{"compound": "orthorhombic YAlO3", "system": "Sn incorporated on the Y sublattice, 1 out of 8", "method": "optB88-vdW", "calculated widest DOS gap near the Fermi level EF [eV]": 3.094, "calculated HOMO-LUMO gap [eV]": 0.133}
{"compound": "NaCrSe2", "space_group": "P-3m1", "system": "Ni incorporated on the Cr sublattice, 1 out of 9", "method": "DFT-LDA", "total magnetization of the cell [μB]": 23, "maximum spin magnetic moment on a single atom [μB]": 3.344}
{"compound": "V3C2", "space_group": "Cmcm", "method": "DFT-LDA", "calculated band-gap energy [eV]": 0.0}
{"compound": "Ba4PdP2", "space_group": "I-42d", "system": "Ir incorporated on the Pd sublattice, 1 out of 4", "method": "HSE06 hybrid DFT", "calculated widest DOS gap near the Fermi level EF [eV]": 0.936, "calculated HOMO-LUMO gap [eV]": 0.000}
{"compound": "Ba2TiSe4", "space_group": "I4/mmm", "method": "r2SCAN+SOC", "remark": "doubtful: it includes the strain energy of another functional's geometry", "E_f [eV/atom]": -1.9}
{"compound": "ordered W0.2Mo0.8N", "space_group": "P-6m2", "system": "O incorporated on the N sublattice (site 3 of 3), 1 out of 20", "method": "DFT (PBEsol)", "electronic density of states near the Fermi level (within about 0.4 eV) [states/eV per atom]": 0.547}
{"compound": "Pt4Cu5Al", "space_group": "P-1", "system": "(001) slab, film thickness 11.5 Å", "method": "HSEsol", "work function [eV]": 5.1}
{"compound": "Hg7Se3Te4", "space_group": "Cm", "system": "neutral vacancy on the Hg sublattice (site 1 of 7), 42-site supercell, all Δμ = 0 relative to the elemental phases", "method": "r2SCAN meta-GGA", "energy of formation [eV]": 1.7}
{"compound": "ordered Hf0.5Ti0.5Se2", "space_group": "Imma", "system": "(110) slab, film thickness 10.3 Å", "method": "HSE06 hybrid DFT", "ionization energy [eV]": 6.0}
{"compound": "wurtzite-stannite MgCu2SiS4", "system": "Sb incorporated on the S sublattice (site 2 of 3), 1 out of 16", "method": "HISS", "calculated widest DOS gap near the Fermi level EF [eV]": 1.582, "calculated HOMO-LUMO gap [eV]": 1.074, "total magnetization of the cell [μB]": 1, "maximum spin magnetic moment on a single atom [μB]": 0.238, "experiment": "undoped MgCu2SiS4 (Pmn21): band gap 3.2 eV (powder, UV/Vis/NIR diffuse reflectance)"}
{"compound": "Ce2YCd9", "space_group": "Immm", "method": "DFT (PBEsol)", "E_f [eV/atom]": -0.2}
{"compound": "Ta4IrC2", "space_group": "P2_1/m", "system": "neutral vacancy on the Ta sublattice (3-fold site), 28 atoms/cell", "method": "DFT (PBEsol)", "electronic density of states near the Fermi level (within about 0.4 eV) [states/eV per atom]": 0.491}
{"compound": "Cs2Li2HfSe4", "space_group": "C222", "system": "Sr incorporated on the Cs sublattice, 1 out of 8", "method": "r2SCAN meta-GGA", "substitution energy E_sub [eV]": 1.2}
{"compound": "Ca2AuGa", "space_group": "P4/mmm", "method": "r2SCAN meta-GGA", "remark": "without LO-TO splitting", "maximum zone-center phonon frequency (no LO-TO splitting) [1/cm]": 193}
{"compound": "Rb2HOCl", "space_group": "P21/m", "system": "(100) surface, 12.5 Å film", "method": "TASK", "ionization energy [eV]": 4.1}
{"compound": "HgIrCl6", "space_group": "C2", "method": "rev-vdW-DF2", "remark": "doubtful", "volume [Å3/atom]": 25}
{"compound": "K3InCl6", "space_group": "R-3", "system": "neutral Cu in an interstitial position, 30-site supercell, all Δμ = 0 relative to the elemental phases", "method": "PBEsol+D3(BJ)", "remark": "doubtful: it includes the strain energy of another functional's geometry", "energy of formation [eV]": 1.9}
{"compound": "TaTi9Rh6", "space_group": "Cmmm", "system": "two dopants in close proximity", "method": "r2SCAN+SOC", "remark": "doubtful: it includes the strain energy of another functional's geometry", "pair association energy (negative favors association) [eV]": 0.022}
{"compound": "stishovite (SiO2)", "system": "Na incorporated on the Si sublattice, 1 out of 16", "method": "r2SCAN meta-GGA", "remark": "doubtful: the moment doesn't fit the electron count, so bands are partly filled on this k-mesh", "total magnetization of the cell [μB]": 2.31, "maximum spin magnetic moment on a single atom [μB]": 0.276}
{"compound": "Na2AuCoO4", "space_group": "Amm2", "system": "(010) slab, film thickness 5.4 Å", "method": "HISS", "remark": "not the ground state", "net magnetic moment μ [μ_B/atom]": 0.2}
{"compound": "Nb2WSi4Ge2", "space_group": "C2", "method": "DFT (PBEsol)", "electronic density of states near the Fermi level (within about 0.4 eV) [states/eV per atom]": 0.325, "isotropic shear modulus μ (Hill approximation) [GPa]": 144.1, "E_Hill [GPa]": 345.1, "highest Γ-point phonon frequency of the simulation cell [1/cm]": 413.4, "excess enthalpy over a mechanical mixture of C222 Nb2WSi6 and C222 Nb2WGe6 [meV/atom]": 17.36, "Voigt-Reuss-Hill Poisson ratio ν_VRH": 0.198}
{"compound": "SrNi2Ge2", "space_group": "I4/mmm", "system": "(101) surface, 15.3 Å film", "method": "r2SCAN+rVV10", "E_surf [J m⁻²]": 1.3}
{"compound": "ordered Ba2SeI0.5Br0.5", "space_group": "P2/m", "system": "neutral H in an interstitial position, 32-site supercell, all Δμ = 0 relative to the elemental phases", "method": "rMS-RPBEl", "remark": "doubtful: it includes the strain energy of another functional's geometry", "energy of formation [eV]": -0.5}
{"compound": "InAlBP3", "space_group": "Pmn21", "system": "(110) surface, 10.5 Å film", "method": "r2SCAN+SOC", "calculated band-gap energy [eV]": 0.8}
{"compound": "greenockite (CdS)", "system": "Te incorporated on the Cd sublattice, 1 out of 24", "method": "r2SCAN meta-GGA", "calculated HOMO-LUMO gap [eV]": 0.779}
{"compound": "NaRuBi2O6", "space_group": "P2_1/c", "system": "(001) slab, film thickness 16.0 Å", "method": "DFT (PBEsol)", "remark": "not the ground state", "E_surf [J m⁻²]": 0.8}
{"compound": "YbMnSb2", "space_group": "P4/nmm", "system": "Cd incorporated on the Sb sublattice (8-fold site), 1 out of 16", "method": "r2SCAN meta-GGA", "remark": "doubtful", "total magnetization of the cell [μB]": 0.030, "maximum spin magnetic moment on a single atom [μB]": 4.099}
{"compound": "CaPb3Ge2O8", "space_group": "C2", "method": "SevenNet-0 (machine-learned potential)", "volume [Å3/atom]": 16}
{"compound": "Sn3SiGe4", "space_group": "Pmm2", "method": "DFT-LDA", "electronic density of states near the Fermi level (within about 0.4 eV) [states/eV per atom]": 0.096}
{"compound": "LiNb3O8", "space_group": "P2_1/m", "system": "Cd incorporated on the Li sublattice, 1 out of 4", "method": "r2SCAN meta-GGA", "a-axis lattice constant [Å]": 3.816, "b-axis lattice constant [Å]": 8.877, "length of lattice vector c [Å]": 10.64, "average nearest-neighbor distance at the 3-coordinate dopant site [Å]": 2.044, "change in cell volume per atom [%]": 2.249}
{"compound": "Mo2Ru2CN", "space_group": "Pm", "system": "neutral N antisite on the Ru site (next to 2 C and 1 N), 36-site supercell, all Δμ = 0 relative to the elemental phases", "method": "r2SCAN meta-GGA", "energy of formation [eV]": 1.4}
{"compound": "α-cristobalite GeO2", "space_group": "P41212", "system": "Li substituting for Ge, 1 in 8", "method": "r2SCAN meta-GGA", "total magnetization of the cell [μB]": 1, "maximum spin magnetic moment on a single atom [μB]": 0.398}